Relaxed structures from a DFT study of interstitial W in Sb2S3 (Pnma)

They can include metastable forms and reference structures, such as a clean host or a free molecule. Learned potentials proposed many of the starting structures, and made any amorphous part.

A periodic cell (S36Sb24W, charge -1, atomic moments summing to 2.2 μB), relaxed in r2SCAN+rVV10:
61
Lattice="0 0 -11.2231 0 -11.4668 0 -11.522 0 0" pbc="T T T"
Sb -11.516 -10.277 -11.192
Sb -3.753 -10.33 -11.091
Sb -1.706 -6.623 -10.612
Sb -5.509 -6.929 -10.382
Sb -9.5 -6.774 -10.317
S -1.994 -1.577 -10.272
S -9.67 -1.434 -10.22
S -5.822 -1.429 -10.197
S -5.757 -9.24 -9.55
S -9.533 -9.087 -9.508
S -1.907 -9.782 -9.315
Sb -0.042 -2.67 -9.024
Sb -3.92 -2.604 -8.962
Sb -7.744 -2.543 -8.954
S -7.588 -6.198 -8.678
S -11.502 -6.049 -8.708
S -3.767 -6.374 -8.56
W -1.618 -7.795 -8.157
S -3.886 -0.567 -7.451
S -0.095 -0.631 -7.481
S -7.752 -0.497 -7.457
Sb -10.944 -9.121 -7.003
Sb -7.635 -8.167 -7.027
Sb -3.998 -8.497 -6.741
S -1.979 -3.467 -6.655
S -9.67 -3.416 -6.697
S -5.806 -3.411 -6.671
S -9.638 -7.167 -6.002
S -2.164 -7.09 -5.838
Sb -9.679 -1.129 -5.756
S -5.916 -6.988 -5.698
Sb -5.849 -1.16 -5.667
Sb -2.017 -1.177 -5.697
Sb -7.665 -4.551 -4.878
Sb -11.499 -4.539 -4.889
Sb -3.83 -4.546 -4.925
S -0.072 -9.933 -4.583
S -3.825 -10.029 -4.499
S -7.707 -9.915 -4.547
S -7.715 -2.219 -3.982
S -0.044 -2.27 -3.933
S -3.895 -2.239 -3.933
Sb -9.586 -8.839 -3.267
Sb -5.852 -8.838 -3.151
Sb -1.961 -8.844 -3.23
S -1.949 -5.162 -3.149
S -9.595 -5.111 -3.134
S -5.827 -5.124 -3.115
S -9.636 -10.888 -1.861
S -5.771 -10.939 -1.826
S -1.87 -10.906 -1.775
Sb -5.805 -3.105 -1.608
Sb -1.949 -3.117 -1.648
Sb -9.562 -3.033 -1.637
S -7.645 -8.021 -1.135
S -3.718 -8.048 -0.867
S -0.046 -7.957 -0.891
S -11.461 -4.182 -0.463
S -3.898 -4.257 -0.405
S -7.711 -4.225 -0.351
Sb -7.61 -10.284 -0.115

A periodic cell (S36Sb24W, charge +1, atomic moments summing to 0.8 μB), relaxed in r2SCAN+rVV10 with forces of up to 0.13 eV/Å left:
61
Lattice="0 0 -11.2231 0 -11.4668 0 -11.522 0 0" pbc="T T T"
Sb -9.613 -6.981 -10.579
Sb -5.724 -6.933 -10.467
Sb -1.978 -6.931 -10.439
S -9.649 -1.385 -10.063
S -5.559 -1.21 -9.97
S -2.254 -1.187 -9.994
S -9.625 -9.286 -9.638
S -5.872 -9.333 -9.576
S -1.919 -9.339 -9.436
W -3.938 -10.722 -9.259
Sb -3.888 -2.749 -8.874
S -7.672 -6.357 -8.797
S -0.04 -6.312 -8.777
S -3.867 -6.513 -8.727
Sb -7.747 -2.431 -8.721
Sb -0.047 -2.38 -8.734
Sb -3.518 -8.749 -7.343
S -3.865 -0.703 -7.293
S -7.665 -0.415 -7.286
S -0.07 -0.389 -7.262
Sb -7.675 -8.337 -7.192
Sb -11.467 -8.165 -6.994
S -9.622 -3.299 -6.785
S -5.784 -3.433 -6.518
S -1.903 -3.405 -6.474
S -5.654 -7.433 -6.08
S -9.453 -7.087 -5.923
S -1.466 -6.894 -5.557
Sb -9.637 -1.104 -5.59
Sb -5.844 -1.162 -5.493
Sb -1.841 -1.143 -5.381
Sb -3.842 -4.524 -4.871
Sb -0.051 -4.61 -4.782
Sb -7.713 -4.601 -4.716
S -7.757 -10.018 -4.593
S -3.834 -10.003 -4.645
S -0.015 -9.969 -4.6
S -7.748 -2.274 -3.858
S -3.861 -2.294 -3.81
S -11.499 -2.186 -3.802
Sb -5.787 -8.781 -3.642
Sb -1.892 -8.739 -3.482
Sb -9.616 -8.871 -3.236
S -5.798 -5.194 -3.065
S -9.593 -5.199 -2.957
S -1.885 -5.106 -3.041
S -5.783 -10.968 -2.008
S -1.944 -10.987 -2
S -9.661 -10.998 -1.888
Sb -5.772 -3.148 -1.562
Sb -1.889 -3.075 -1.554
Sb -9.589 -3.162 -1.439
S -3.849 -7.894 -1.215
S -7.707 -8.095 -1.086
S -0.043 -8.102 -1.074
Sb -3.864 -10.24 -0.7
S -3.828 -4.208 -0.309
S -7.624 -4.206 -0.197
S -0.023 -4.185 -0.213
Sb -11.461 -10.376 -0.129
Sb -7.699 -10.345 -0.071

A periodic cell (S36Sb24W, charge +3, atomic moments summing to 2.4 μB), relaxed in r2SCAN+rVV10 with forces of up to 0.22 eV/Å left:
61
Lattice="0 0 -11.2231 0 -11.4668 0 -11.522 0 0" pbc="T T T"
Sb -9.613 -6.971 -10.55
Sb -5.731 -6.997 -10.403
Sb -1.962 -6.985 -10.391
S -9.615 -1.409 -10.076
S -5.548 -1.257 -10.077
S -2.16 -1.259 -10.069
S -9.616 -9.298 -9.6
W -3.853 -10.918 -9.439
S -5.74 -9.338 -9.37
S -1.961 -9.342 -9.371
Sb -3.849 -2.714 -8.896
S -7.669 -6.364 -8.78
S -0.033 -6.358 -8.771
S -3.841 -6.259 -8.67
Sb -11.513 -2.43 -8.728
Sb -7.7 -2.422 -8.733
S -3.85 -0.613 -7.314
S -7.645 -0.406 -7.288
S -0.033 -0.407 -7.288
Sb -11.474 -8.317 -7.123
Sb -7.706 -8.316 -7.128
Sb -3.817 -8.259 -7.086
S -9.6 -3.302 -6.77
S -5.776 -3.398 -6.531
S -1.895 -3.395 -6.539
S -9.584 -7.102 -5.954
S -5.803 -7.139 -5.91
S -1.828 -7.134 -5.891
Sb -9.597 -1.086 -5.614
Sb -5.838 -1.163 -5.451
Sb -1.83 -1.165 -5.448
Sb -3.825 -4.494 -4.885
Sb -11.505 -4.542 -4.781
Sb -7.658 -4.546 -4.766
S -3.876 -9.889 -4.665
S -11.49 -9.977 -4.591
S -7.764 -9.979 -4.593
S -11.483 -2.238 -3.851
S -3.835 -2.282 -3.806
S -7.713 -2.246 -3.839
Sb -5.826 -8.771 -3.46
Sb -1.905 -8.782 -3.448
Sb -9.622 -8.858 -3.277
S -5.772 -5.186 -3.096
S -1.877 -5.177 -3.099
S -9.593 -5.156 -3.021
S -5.811 -10.997 -2.067
S -1.9 -11.008 -2.072
S -9.613 -10.96 -1.815
Sb -5.749 -3.189 -1.561
Sb -1.888 -3.191 -1.556
Sb -9.583 -3.181 -1.41
S -3.856 -7.98 -1.256
S -7.64 -8.077 -0.993
S -0.062 -8.086 -1.001
Sb -3.851 -10.328 -0.798
S -3.813 -4.281 -0.283
S -7.617 -4.251 -0.21
S -0.014 -4.259 -0.203
Sb -7.754 -10.35 -0.063
Sb -11.476 -10.343 -0.045

A periodic cell (S36Sb24W, charge +5, atomic moments summing to 0.8 μB), relaxed in r2SCAN+rVV10 with forces of up to 0.14 eV/Å left:
61
Lattice="0 0 -11.2231 0 -11.4668 0 -11.522 0 0" pbc="T T T"
Sb -9.623 -7.015 -10.574
Sb -5.744 -7.022 -10.392
Sb -1.989 -7.004 -10.376
S -5.49 -1.228 -10.076
S -2.205 -1.214 -10.063
S -9.601 -1.488 -10.041
S -9.628 -9.323 -9.584
S -2.035 -9.423 -9.454
S -5.683 -9.424 -9.427
Sb -3.837 -2.958 -9.378
W -3.852 -10.993 -9.242
S -7.657 -6.387 -8.797
S -0.071 -6.383 -8.789
S -3.853 -6.256 -8.669
Sb -7.713 -2.474 -8.658
Sb -11.473 -2.485 -8.646
S -7.621 -0.395 -7.304
S -0.038 -0.395 -7.298
S -3.848 -0.266 -7.192
Sb -11.514 -8.31 -7.1
Sb -7.687 -8.308 -7.1
Sb -3.831 -8.191 -6.95
S -9.591 -3.269 -6.83
S -5.729 -3.333 -6.522
S -1.912 -3.322 -6.528
S -9.605 -7.118 -5.982
S -5.827 -7.075 -5.866
S -1.827 -7.079 -5.848
Sb -9.576 -0.971 -5.716
Sb -5.875 -1.17 -5.329
Sb -1.751 -1.159 -5.336
Sb -3.813 -4.452 -4.962
Sb -0.003 -4.559 -4.754
Sb -7.614 -4.565 -4.749
S -11.495 -9.969 -4.601
S -7.776 -9.971 -4.615
S -3.88 -9.823 -4.632
S -3.827 -2.265 -3.793
S -11.452 -2.222 -3.831
S -7.708 -2.234 -3.827
Sb -5.839 -8.768 -3.395
Sb -1.907 -8.767 -3.388
Sb -9.631 -8.873 -3.295
S -5.749 -5.182 -3.099
S -1.878 -5.169 -3.098
S -9.584 -5.106 -3.046
S -5.845 -11.03 -2.082
S -1.892 -11.026 -2.079
S -9.621 -10.983 -1.836
Sb -5.83 -3.149 -1.653
Sb -1.786 -3.148 -1.644
S -3.873 -8.037 -1.293
Sb -9.566 -3.169 -1.336
S -7.643 -8.116 -0.97
S -0.075 -8.123 -0.995
Sb -3.874 -10.382 -0.792
S -3.802 -4.281 -0.366
S -7.591 -4.268 -0.225
S -0.013 -4.262 -0.218
Sb -11.48 -10.392 -0.072
Sb -7.795 -10.398 -0.06

A periodic cell (S36Sb24W, charge +6), relaxed in r2SCAN+rVV10 with forces of up to 0.11 eV/Å left:
61
Lattice="0 0 -11.2231 0 -11.4668 0 -11.522 0 0" pbc="T T T"
Sb -7.709 -10.22 -10.942
Sb -1.937 -6.77 -10.478
Sb -9.595 -6.931 -10.4
Sb -5.8 -6.931 -10.415
S -1.957 -1.636 -10.336
S -9.624 -1.612 -10.095
S -5.742 -1.621 -10.113
S -9.633 -9.213 -9.407
S -5.756 -9.217 -9.43
Sb -11.453 -3.082 -9.281
Sb -3.917 -3.106 -9.297
W -1.923 -11.217 -8.955
S -1.912 -8.947 -9.016
Sb -7.675 -2.729 -8.828
S -7.69 -6.265 -8.652
S -11.488 -6.169 -8.662
S -3.898 -6.179 -8.682
S -3.605 -0.17 -7.655
S -0.244 -0.204 -7.657
S -7.664 -0.547 -7.425
Sb -7.684 -8.255 -7.128
Sb -11.455 -8.177 -6.973
Sb -3.894 -8.181 -6.968
S -9.69 -3.384 -6.688
S -5.645 -3.406 -6.672
S -1.911 -3.483 -6.607
S -9.517 -7.126 -5.751
S -5.829 -7.126 -5.766
S -1.918 -7.098 -5.788
Sb -9.448 -1.163 -5.661
Sb -5.878 -1.186 -5.663
Sb -1.903 -1.33 -5.469
Sb -11.477 -4.576 -4.942
Sb -7.649 -4.599 -4.869
Sb -3.798 -4.587 -4.939
S -3.889 -9.963 -4.592
S -0.032 -9.958 -4.6
S -7.709 -10.101 -4.386
S -7.661 -2.11 -4.061
S -3.74 -2.277 -3.851
S -0.06 -2.255 -3.884
Sb -1.954 -8.862 -3.368
Sb -9.64 -8.923 -3.235
Sb -5.793 -8.914 -3.24
S -1.887 -5.218 -3.13
S -5.795 -5.071 -3.141
S -9.541 -5.048 -3.139
S -1.945 -10.989 -1.865
Sb -1.905 -3.102 -1.928
S -9.747 -10.992 -1.68
S -5.654 -10.975 -1.665
Sb -9.492 -3.125 -1.456
Sb -5.845 -3.139 -1.483
S -7.707 -8.087 -0.932
S -3.749 -7.993 -0.878
S -0.113 -8.006 -0.883
S -11.434 -4.31 -0.354
S -3.862 -4.297 -0.388
S -7.66 -4.361 -0.257
Sb -0.059 -10.332 -0.187
Sb -3.848 -10.31 -0.148

A periodic cell (S36Sb24W, charge +6), relaxed in r2SCAN+rVV10 with forces of up to 0.27 eV/Å left:
61
Lattice="0 0 -11.2231 0 -11.4668 0 -11.522 0 0" pbc="T T T"
Sb -3.959 -10.292 -11.17
Sb -11.438 -10.29 -11.142
Sb -1.929 -6.972 -10.555
Sb -9.587 -6.988 -10.486
Sb -5.796 -6.99 -10.489
S -5.774 -1.586 -10.143
S -9.605 -1.55 -10.119
S -1.945 -1.722 -9.98
S -9.635 -9.31 -9.562
S -5.758 -9.315 -9.584
S -1.937 -9.143 -9.435
Sb -4.081 -3.262 -9.365
Sb -11.297 -3.224 -9.365
Sb -7.685 -2.653 -8.853
S -7.687 -6.373 -8.781
S -11.477 -6.251 -8.814
S -3.922 -6.249 -8.815
W -1.925 -1.298 -7.682
S -3.77 -0.171 -7.463
S -0.054 -0.222 -7.477
S -7.675 -0.561 -7.358
Sb -0.006 -8.217 -7.159
Sb -3.819 -8.217 -7.142
Sb -7.679 -8.292 -7.039
S -1.932 -3.239 -6.685
S -9.667 -3.428 -6.587
S -5.668 -3.438 -6.588
S -1.912 -7.047 -5.955
S -9.579 -7.125 -5.885
S -5.773 -7.126 -5.881
Sb -9.494 -1.18 -5.595
Sb -5.856 -1.187 -5.61
Sb -7.66 -4.592 -4.991
Sb -3.887 -4.553 -4.797
Sb -11.436 -4.539 -4.809
S -0.107 -9.956 -4.687
S -3.8 -9.93 -4.672
S -7.709 -10.056 -4.567
Sb -1.918 -0.474 -4.443
S -7.662 -2.204 -4.009
S -3.795 -2.298 -3.657
S -0.025 -2.267 -3.686
Sb -1.944 -8.78 -3.26
Sb -9.595 -8.992 -3.211
Sb -5.817 -8.983 -3.209
S -9.562 -5.121 -3.153
S -5.784 -5.142 -3.154
S -1.903 -5.234 -3.045
S -1.939 -11.082 -2.069
S -9.67 -11.058 -1.783
S -5.725 -11.059 -1.79
Sb -1.92 -3.128 -1.836
Sb -5.871 -3.127 -1.561
Sb -9.466 -3.115 -1.547
S -7.708 -8.192 -1.176
S -3.817 -8.113 -1.084
S -0.053 -8.118 -1.066
S -11.368 -4.345 -0.409
S -3.938 -4.341 -0.421
S -7.666 -4.394 -0.338
Sb -7.697 -10.437 -0.118

A periodic cell (S36Sb24W, charge +4, atomic moments summing to 1.6 μB), relaxed in r2SCAN+rVV10 with forces of up to 0.20 eV/Å left:
61
Lattice="0 0 -11.2231 0 -11.4668 0 -11.522 0 0" pbc="T T T"
Sb -7.683 -10.222 -11.172
Sb -9.744 -6.938 -10.684
Sb -5.682 -6.907 -10.729
Sb -1.95 -6.784 -10.457
S -9.659 -1.412 -10.207
S -5.693 -1.416 -10.172
S -1.884 -1.387 -10.133
S -9.634 -9.141 -9.559
S -5.75 -9.117 -9.593
S -1.976 -9.014 -9.27
Sb -7.663 -2.558 -9.062
Sb -3.775 -2.611 -8.963
Sb -0.009 -2.602 -8.983
S -7.652 -6.287 -8.801
S -11.504 -6.135 -8.821
S -3.894 -6.109 -8.819
Sb -11.509 -8.175 -7.39
Sb -3.76 -8.165 -7.442
S -7.678 -0.582 -7.425
S -11.464 -0.66 -7.315
S -3.824 -0.659 -7.32
Sb -7.668 -8.447 -7.072
W -7.683 -5.158 -6.768
S -5.769 -3.623 -6.742
S -9.521 -3.658 -6.565
S -1.879 -3.594 -6.486
S -9.398 -6.962 -6.068
S -1.901 -7.171 -6.041
S -6.067 -6.895 -5.96
Sb -5.771 -1.282 -5.703
Sb -9.547 -1.225 -5.688
Sb -1.902 -1.268 -5.548
Sb -3.731 -4.645 -4.826
Sb -0.027 -4.646 -4.77
S -11.503 -9.981 -4.698
S -3.913 -9.984 -4.681
S -7.721 -10 -4.625
Sb -7.637 -4.606 -4.097
S -11.448 -2.367 -3.86
S -3.872 -2.369 -3.896
S -7.64 -2.257 -3.628
Sb -1.953 -8.914 -3.505
Sb -9.657 -8.925 -3.326
Sb -5.753 -8.939 -3.297
S -1.909 -5.225 -3.035
S -9.59 -5.269 -2.808
S -5.685 -5.261 -2.813
S -1.921 -10.909 -1.884
S -9.633 -10.934 -1.808
S -5.751 -10.948 -1.788
Sb -1.888 -3.113 -1.591
Sb -9.604 -3.04 -1.433
Sb -5.675 -3.043 -1.436
S -7.699 -8.027 -1.078
S -3.809 -7.997 -1.067
S -0.059 -7.982 -1.023
S -0.014 -4.251 -0.293
S -3.739 -4.245 -0.274
Sb -11.517 -10.321 -0.164
S -7.628 -4.157 -0.22
Sb -3.861 -10.299 -0.135

A periodic cell (S36Sb24W, charge +2), relaxed in r2SCAN+rVV10 with forces of up to 0.12 eV/Å left:
61
Lattice="0 0 -11.2231 0 -11.4668 0 -11.522 0 0" pbc="T T T"
Sb -7.739 -10.263 -11.21
Sb -9.662 -6.904 -10.46
Sb -5.831 -6.922 -10.465
Sb -1.978 -6.899 -10.467
S -9.758 -1.343 -10.357
S -1.887 -1.435 -10.132
S -5.95 -1.509 -10.017
S -9.66 -9.157 -9.455
S -5.839 -9.175 -9.469
S -1.985 -9.151 -9.47
Sb -7.978 -2.718 -9.287
Sb -3.232 -3.298 -9.005
Sb -11.508 -2.54 -9.012
S -3.918 -6.3 -8.725
S -7.723 -6.239 -8.71
S -0.058 -6.205 -8.724
W -5.271 -1.677 -7.714
S -7.544 -0.725 -7.539
S -3.633 -0.283 -7.513
S -11.361 -0.546 -7.372
Sb -7.709 -8.255 -7.189
Sb -0.033 -8.211 -7.195
Sb -3.85 -8.273 -7.121
S -5.578 -3.783 -6.843
S -9.509 -3.522 -6.551
S -1.857 -3.36 -6.534
S -5.787 -7.181 -5.877
S -9.632 -7.134 -5.924
S -1.959 -7.105 -5.904
Sb -9.336 -1.191 -5.699
Sb -1.551 -1.113 -5.538
Sb -7.476 -4.646 -5.064
Sb -5.639 -0.865 -4.989
Sb -11.31 -4.571 -4.869
Sb -3.657 -4.566 -4.814
S -7.771 -9.988 -4.553
S -0.075 -9.998 -4.582
S -3.888 -9.946 -4.559
S -7.47 -2.336 -4.016
S -11.428 -2.236 -3.891
S -3.831 -2.24 -3.819
Sb -9.679 -8.903 -3.268
Sb -1.951 -8.89 -3.276
Sb -5.843 -8.901 -3.247
S -9.491 -5.15 -3.162
S -5.67 -5.181 -3.085
S -1.889 -5.126 -3.045
S -9.673 -10.925 -1.779
S -1.977 -10.936 -1.769
S -5.811 -10.943 -1.746
Sb -5.712 -3.13 -1.704
Sb -9.594 -3.143 -1.636
Sb -1.845 -3.097 -1.532
S -7.75 -8.014 -1.021
S -3.891 -8.029 -1.007
S -0.048 -7.986 -1.011
S -11.453 -4.272 -0.358
S -7.689 -4.225 -0.351
S -3.826 -4.183 -0.287
Sb -3.873 -10.283 -0.01
Sb -0.05 -10.256 -0.039

A periodic cell (S36Sb24W, charge +2), relaxed in r2SCAN+rVV10 with forces of up to 0.25 eV/Å left:
61
Lattice="0 0 -11.2231 0 -11.4668 0 -11.522 0 0" pbc="T T T"
Sb -7.661 -10.274 -11.158
Sb -3.84 -10.283 -11.191
Sb -0.016 -10.279 -11.166
Sb -9.576 -6.901 -10.4
Sb -5.735 -6.911 -10.413
Sb -1.906 -6.913 -10.428
S -5.593 -1.501 -10.337
S -1.847 -1.535 -10.123
S -9.619 -1.594 -9.952
S -5.73 -9.164 -9.406
S -1.909 -9.162 -9.422
S -9.59 -9.143 -9.392
Sb -7.473 -2.76 -9.205
Sb -0.057 -3.016 -8.971
Sb -3.78 -2.632 -8.986
S 0.001 -6.268 -8.677
S -7.655 -6.244 -8.669
S -3.82 -6.223 -8.674
S -7.707 -0.595 -7.709
W -9.945 -1.317 -7.426
S -3.919 -0.555 -7.435
S -0.149 -0.011 -7.374
Sb -7.649 -8.269 -7.142
Sb -11.501 -8.244 -7.113
Sb -3.807 -8.235 -7.149
S -9.69 -3.542 -6.845
S -5.851 -3.44 -6.683
S -1.862 -3.357 -6.664
S -9.552 -7.162 -5.866
S -5.723 -7.158 -5.881
S -1.899 -7.126 -5.866
Sb -5.893 -1.16 -5.754
Sb -2.199 -1.132 -5.6
Sb -7.778 -4.599 -5.036
Sb -3.957 -4.582 -4.941
Sb -0.122 -4.579 -4.925
Sb -9.676 -0.804 -4.694
S -7.697 -9.994 -4.519
S -3.835 -10.038 -4.524
S -0.013 -9.915 -4.468
S -7.761 -2.32 -3.956
S -3.933 -2.209 -4.041
S -0.017 -2.317 -3.808
Sb -9.591 -8.862 -3.164
Sb -5.746 -8.937 -3.242
Sb -1.96 -8.9 -3.197
S -9.597 -5.231 -3.192
S -5.792 -5.142 -3.22
S -2.001 -5.093 -3.198
S -5.764 -10.946 -1.717
S -1.9 -10.945 -1.705
Sb -9.646 -3.232 -1.749
S -9.586 -10.909 -1.65
Sb -5.706 -3.162 -1.582
Sb -1.943 -3.125 -1.524
S -11.513 -8.027 -0.952
S -3.839 -8.026 -0.963
S -7.656 -8.022 -0.937
S -0.032 -4.365 -0.499
S -3.826 -4.366 -0.376
S -7.616 -4.278 -0.396

A periodic cell (S36Sb24W, charge +1, atomic moments summing to 0.8 μB), relaxed in r2SCAN+rVV10 with forces of up to 0.22 eV/Å left:
61
Lattice="0 0 -11.2231 0 -11.4668 0 -11.522 0 0" pbc="T T T"
Sb -3.868 -10.449 -10.954
Sb -9.615 -6.944 -10.458
Sb -5.837 -6.94 -10.469
Sb -1.853 -6.925 -10.456
S -9.634 -1.476 -10.208
S -5.79 -1.531 -10.166
S -1.952 -1.538 -10.156
S -9.594 -9.263 -9.504
S -5.824 -9.206 -9.417
S -1.877 -9.175 -9.375
Sb -3.865 -2.685 -8.906
Sb -11.516 -2.599 -8.903
Sb -7.737 -2.599 -8.922
S -11.493 -6.316 -8.68
S -7.691 -6.32 -8.677
S -3.87 -6.276 -8.703
S -3.861 -0.639 -7.453
Sb -3.847 -8.376 -7.432
S -11.511 -0.572 -7.412
S -7.723 -0.577 -7.417
Sb -11.485 -8.402 -7.228
Sb -7.722 -8.389 -7.206
S -1.905 -3.502 -6.654
S -9.608 -3.487 -6.594
S -5.792 -3.499 -6.642
S -5.743 -7.239 -5.976
S -1.928 -7.221 -6.025
S -9.592 -7.236 -5.921
Sb -5.789 -1.228 -5.679
Sb -1.913 -1.237 -5.677
Sb -9.608 -1.209 -5.633
S -3.848 -10.238 -4.976
Sb -3.85 -4.529 -4.872
Sb -11.52 -4.587 -4.828
Sb -7.691 -4.584 -4.831
S -0.078 -10.06 -4.581
S -7.678 -10.046 -4.51
S -7.692 -2.307 -3.872
S -3.853 -2.265 -3.92
S -0.017 -2.307 -3.883
Sb -6.226 -8.115 -3.614
Sb -1.483 -8.124 -3.646
Sb -9.662 -8.907 -3.51
S -9.607 -5.232 -3.091
S -5.718 -5.128 -3.095
S -1.971 -5.132 -3.098
W -3.835 -9.634 -2.917
S -9.672 -10.938 -1.802
S -5.468 -10.969 -1.729
S -2.174 -10.941 -1.733
Sb -9.592 -3.207 -1.58
Sb -5.739 -3.111 -1.516
Sb -1.921 -3.13 -1.507
S -7.691 -8.042 -0.974
S -3.834 -8.163 -0.875
S -0.019 -8.01 -0.895
S -7.652 -4.31 -0.329
S -3.832 -4.301 -0.318
S -0.002 -4.325 -0.323
Sb -7.754 -10.326 -0.118
Sb -0.021 -10.331 -0.093

A periodic cell (S36Sb24W, charge +1, atomic moments summing to 2.2 μB), relaxed in r2SCAN+rVV10 with forces of up to 0.19 eV/Å left:
61
Lattice="0 0 -11.2231 0 -11.4668 0 -11.522 0 0" pbc="T T T"
Sb -3.831 -10.502 -11.004
Sb -9.604 -6.944 -10.482
Sb -5.821 -6.959 -10.436
Sb -1.881 -6.931 -10.438
S -5.761 -1.555 -10.154
S -9.602 -1.451 -10.192
S -1.95 -1.523 -10.169
S -9.66 -9.272 -9.552
S -1.85 -9.21 -9.415
S -5.826 -9.197 -9.335
Sb -3.84 -2.69 -8.886
Sb -7.718 -2.591 -8.894
Sb -11.5 -2.535 -8.873
S -11.507 -6.323 -8.696
S -7.765 -6.315 -8.689
S -3.837 -6.312 -8.687
Sb -3.87 -8.459 -7.402
S -7.683 -0.564 -7.399
S -3.829 -0.629 -7.435
S -11.493 -0.514 -7.388
Sb -11.487 -8.39 -7.235
Sb -7.758 -8.399 -7.24
S -9.584 -3.456 -6.604
S -5.756 -3.474 -6.635
S -1.875 -3.469 -6.638
S -5.764 -7.263 -6.026
S -1.911 -7.198 -6.012
S -9.616 -7.228 -5.906
Sb -5.726 -1.186 -5.658
Sb -9.561 -1.197 -5.609
Sb -1.913 -1.171 -5.635
S -3.771 -10.181 -4.992
Sb -11.49 -4.543 -4.86
Sb -3.808 -4.517 -4.92
Sb -7.659 -4.585 -4.819
S -7.726 -10.057 -4.568
S -0.092 -10.002 -4.507
S -11.503 -2.293 -3.852
S -7.668 -2.306 -3.86
S -3.818 -2.272 -3.915
Sb -1.649 -8.228 -3.675
Sb -6.318 -8.086 -3.66
Sb -9.606 -8.873 -3.477
S -9.581 -5.225 -3.097
S -1.917 -5.173 -3.127
S -5.687 -5.149 -3.117
W -4.045 -9.586 -2.837
S -5.546 -11.036 -1.756
S -9.635 -10.94 -1.818
S -2.247 -10.947 -1.777
Sb -9.572 -3.207 -1.587
Sb -5.717 -3.162 -1.491
Sb -1.891 -3.181 -1.5
S -0.074 -8.013 -1.031
S -3.893 -8.157 -0.856
S -7.671 -8.059 -0.932
S -3.804 -4.356 -0.306
S -11.494 -4.325 -0.303
S -7.639 -4.33 -0.317
Sb -0.08 -10.305 -0.164
Sb -7.809 -10.353 -0.095

A periodic cell (S36Sb24W, charge -1, atomic moments summing to 0.7 μB), relaxed in r2SCAN+rVV10 with forces of up to 0.14 eV/Å left:
61
Lattice="0 0 -11.2231 0 -11.4668 0 -11.522 0 0" pbc="T T T"
Sb -0.031 -10.157 -11.188
Sb -9.564 -6.802 -10.311
Sb -2.07 -6.835 -10.301
Sb -5.803 -6.478 -10.291
S -5.793 -1.531 -10.286
S -9.627 -1.412 -10.249
S -1.972 -1.43 -10.241
S -9.665 -9.116 -9.529
S -1.9 -9.113 -9.454
S -5.813 -9.736 -9.195
Sb -3.853 -2.66 -9.056
Sb -7.738 -2.635 -9.076
Sb -0.03 -2.536 -8.985
S -11.515 -6.195 -8.619
S -7.59 -6.194 -8.526
S -4.046 -6.168 -8.517
W -5.807 -7.915 -7.907
S -3.896 -0.652 -7.485
S -7.665 -0.647 -7.47
S -0.019 -0.48 -7.502
Sb -11.515 -8.217 -7.043
Sb -3.419 -9.126 -6.854
Sb -8.151 -9.12 -6.821
S -9.623 -3.42 -6.715
S -1.924 -3.414 -6.734
S -5.768 -3.481 -6.636
S -2.002 -7.189 -5.961
S -9.53 -7.176 -5.908
Sb -9.609 -1.148 -5.757
Sb -1.946 -1.129 -5.784
S -5.79 -6.982 -5.653
Sb -5.773 -1.212 -5.638
Sb -7.656 -4.598 -4.954
Sb -3.892 -4.587 -4.951
Sb -0.013 -4.543 -4.943
S -3.967 -9.899 -4.502
S -7.652 -9.892 -4.445
S -0.062 -9.871 -4.448
S -7.708 -2.257 -3.958
S -3.841 -2.254 -3.968
S -0.017 -2.259 -4.014
Sb -5.801 -8.421 -3.46
Sb -1.944 -8.761 -3.159
Sb -9.7 -8.72 -3.157
S -9.637 -5.149 -3.164
S -5.772 -5.089 -3.155
S -1.89 -5.149 -3.166
S -1.997 -10.85 -1.781
S -9.629 -10.836 -1.802
S -5.777 -10.745 -1.819
Sb -9.637 -3.11 -1.693
Sb -1.872 -3.128 -1.665
Sb -5.748 -3.026 -1.66
S -0.055 -7.914 -1.039
S -7.702 -7.887 -0.938
S -3.894 -7.892 -0.835
S -7.696 -4.183 -0.457
S -3.803 -4.216 -0.46
S -11.507 -4.243 -0.374
Sb -7.679 -10.199 -0.135
Sb -3.947 -10.232 -0.091

A periodic cell (S36Sb24W, charge -1, atomic moments summing to 2.1 μB), relaxed in r2SCAN+rVV10 with forces of up to 0.12 eV/Å left:
61
Lattice="0 0 -11.2231 0 -11.4668 0 -11.522 0 0" pbc="T T T"
Sb -7.672 -10.202 -11.211
Sb -3.964 -10.225 -11.134
Sb -5.837 -6.456 -10.379
Sb -2.106 -6.852 -10.257
Sb -9.597 -6.804 -10.339
S -5.778 -1.504 -10.295
S -9.623 -1.401 -10.244
S -1.939 -1.418 -10.235
S -9.628 -9.121 -9.569
S -1.982 -9.121 -9.36
S -5.867 -9.69 -9.303
Sb -7.718 -2.603 -9.063
Sb -3.837 -2.601 -9.04
Sb -0.018 -2.534 -8.972
S -11.495 -6.205 -8.641
S -7.621 -6.118 -8.572
S -4.101 -6.116 -8.566
W -5.922 -7.791 -7.922
S -7.646 -0.615 -7.46
S 0.001 -0.492 -7.47
S -3.859 -0.598 -7.445
Sb -11.467 -8.249 -7.059
Sb -3.537 -8.949 -6.885
Sb -8.208 -9.092 -6.844
S -9.592 -3.411 -6.711
S -1.914 -3.426 -6.74
S -5.749 -3.473 -6.647
S -1.992 -7.177 -6.025
S -9.551 -7.125 -5.913
Sb -9.592 -1.133 -5.765
S -5.731 -6.973 -5.669
Sb -1.926 -1.185 -5.711
Sb -5.739 -1.219 -5.614
Sb -3.909 -4.63 -4.971
Sb -7.653 -4.586 -4.938
Sb -11.518 -4.533 -4.934
S -3.934 -9.951 -4.533
S -0.072 -9.834 -4.536
S -7.674 -9.906 -4.442
S -3.83 -2.268 -3.96
S -0.005 -2.256 -4
S -7.679 -2.262 -3.933
Sb -9.707 -8.737 -3.171
Sb -5.778 -8.64 -3.25
S -1.875 -5.174 -3.176
S -9.622 -5.132 -3.163
S -5.758 -5.118 -3.151
Sb -1.939 -8.799 -3.148
S -9.707 -10.862 -1.843
S -1.969 -10.882 -1.807
S -5.745 -10.784 -1.783
Sb -9.631 -3.082 -1.681
Sb -5.734 -3.053 -1.678
Sb -1.86 -3.149 -1.674
S -0.089 -7.946 -1.063
S -7.69 -7.946 -0.996
S -3.893 -7.928 -0.815
S -7.698 -4.167 -0.456
S -11.488 -4.249 -0.375
S -3.775 -4.219 -0.437
Sb -0.022 -10.246 -0.13
